{"formula": "Ga6PAs3Sb2", "sg": "P3m1", "xc": "r²SCAN", "E_form [eV atom⁻¹]": -0.3}
{"formula": "SrCa2NP", "sg": "P4/mmm", "xc": "GGA-PBEsol", "E_form [eV atom⁻¹]": -1.0}
{"formula": "CuNi2Co3", "sg": "P4/mmm", "case": "on the lattice of PtNi2Co3", "xc": "MACE-MPA-0 (machine-learned potential)", "lowest zone-center optical phonon frequency (negative if imaginary) [cm⁻¹]": 99.26}
{"formula": "hafnon (HfSiO4)", "xc": "r²SCAN", "E_form [eV atom⁻¹]": -3.5, "experiment": "formation enthalpy -2050 kJ/mol (powder, 298 K, drop solution calorimetry)"}